{"compound": "RbFeO2", "space_group": "R-3c", "method": "r2SCAN+U", "average volume per atom [A^3/atom]": 17.1, "experiment": "RbFeO2 (Pbca): volume 16.86 Å³/atom (298 K, diffraction)"}
{"compound": "AgAlO2", "space_group": "Pna21", "system": "(100) surface", "method": "r2SCAN", "E_surf [J/m2]": 1.28}